Simulation summary

1. Bi₅SbSe₉, nanosheet: PBE+D3(BJ) (remark: doubtful) IP 5.77 eV
2. chalcopyrite GaAgS₂ (110) surface, thickness t = 18.0 Å: PBE+D3(BJ) electron affinity 4.10 eV
3. Cd₂Mn₃Te₅ (cadmium manganese telluride) (R3m, no. 160), (112̄0) surface, thickness t = 4.5 Å: PBEsol (remark: not the ground state) magnetization M 1.50 μB per atom
4. CaAl₂Si₂ (calcium aluminum silicide) (P3̄m1, no. 164), neutral missing Si atom, biaxial ε∥ = +1% on (0001), 30 atoms/cell: PBEsol D(E) averaged from about 0.4 eV below to about 0.4 eV above EF 0.223 states/eV per atom
5. Si₂CGe (P6₃mc, no. 186), Ga substituting for Si (3-fold site), doped with 25% gallium: LDA D(E) averaged from about 0.4 eV below to about 0.4 eV above EF 0.143 states/eV per atom
6. PdNb2O3S3 (Cm), sheet, 1 layer: PBE+D3(BJ) average distance from each atom to its closest neighbor 2.167 angstrom, distance between the outermost atomic planes 3.154 angstrom, lattice parameter along the a axis 3.054 angstrom, b 16.84 angstrom
7. AlB₂N₃, nanosheet: PW91 (remark: doubtful: it includes the strain energy of another functional's geometry) ΔE_mix vs. isostructural 2D BN and 2D AlN 123.4 meV atom⁻¹
8. BiSbSeTe₂ (P2/m, no. 10), nanosheet, 2-layer: rev-vdW-DF2 calculated direct gap Eg,dir 0.542 eV
9. GeSi₃ (P3m1, no. 156), neutral missing Si atom (next to 4 Si), in the silicon-rich limit, using a cell of 72 atoms: LDA (remark: doubtful: it includes the strain energy of another functional's geometry) E_f 2.48 eV
10. Fe₂CoNi intermetallic (Pmma, no. 51): PBEsol D(E) averaged from about 0.4 eV below to about 0.4 eV above EF 1.234 states/eV per atom, spin polarisation in the vicinity of the Fermi level -15.65 %, maximum local spin moment 2.469 Bohr magnetons
11. HfTiN₂ (hafnium titanium nitride) (P4/nmm, no. 129), (100) surface, thickness t = 6.3 Å: SCAN D(E) averaged from about 0.2 eV below to about 0.2 eV above EF 0.515 states/eV per atom
12. LiGaMo₂O₈ (lithium gallium molybdenum oxide) (P1̄, no. 2), neutral missing O atom (site 4 of 8), 24-atom supercell, referenced to the pure elements: LDA (remark: doubtful: it includes the strain energy of another functional's geometry) E_f 4.98 eV
13. Bi₂Sb₄Se₉, nanosheet: PBEsol ΔEf -0.28 eV atom⁻¹
14. InSb (indium antimonide), (110)-oriented slab, roughly 11 Å in thickness, outermost Sb sites occupied by Bi: PBE IP 4.09 eV
15. ScYSi₂O₇ (C2, no. 5): MACE-MPA-0 (machine-learned potential) Hill shear modulus 63.60 GPa, Young's modulus E in the Hill approximation 165.9 GPa, ΔE_mix vs. C2/m Sc₂Si₂O₇ and C2/m Y₂Si₂O₇ -0.011 meV atom⁻¹, Poisson's ratio (Voigt–Reuss–Hill average) 0.304, longitudinal wave speed cL in a polycrystal 7.880 km/s, transverse acoustic velocity vT in polycrystalline form 4.181 km/s
16. AlB3N2AsP (Cm): r²SCAN mean bond length at the P site for 3-fold coordination 1.841 angstrom, mean bond length at the As site for 3-fold coordination 1.941 angstrom
17. Zr2CoP (P21/m): PBE mean atomic volume 16.7 Å³ per atom
18. Cd₆S₅Se (P3m1, no. 156): PBE lattice parameter along the a axis 4.230 angstrom, c lattice constant 20.68 angstrom
19. rock-salt NaBr: PET-OMAD-S (machine-learned potential) mean atomic volume 26.1 Å³ per atom [experiment: volume = 26.65 Å³/atom (305 K, diffraction)]
20. β-MnB (001) surface, thickness t = 4.1 Å: r²SCAN D(E) averaged from about 0.2 eV below to about 0.2 eV above EF 0.590 states/eV per atom, spin polarisation in the vicinity of the Fermi level -53.49 %, maximum local spin moment 3.465 Bohr magnetons
21. MoCrBiAgO₈ (I4̄, no. 82): PBE+U (remark: doubtful: it includes the strain energy of another functional's geometry) ΔE_mix vs. I4̄ AgBiCr₂O₈ and I4̄ AgBiMo₂O₈ -4.801 meV atom⁻¹
22. Sc₃Cd₂AgSn₃ intermetallic (Amm2, no. 38): PBEsol (remark: doubtful) D(E) averaged from about 0.4 eV below to about 0.4 eV above EF 0.685 states/eV per atom
23. delta-WN (P-6m2), (11-20) surface, 4.3 Å film: PBEsol work function φ 4.48 eV [experiment: WN (phase not stated): work function = 5 eV]
24. HfMoSi (Pnma), (001) surface, 8.1 Å film: PBEsol γ_surf 2.67 J/m²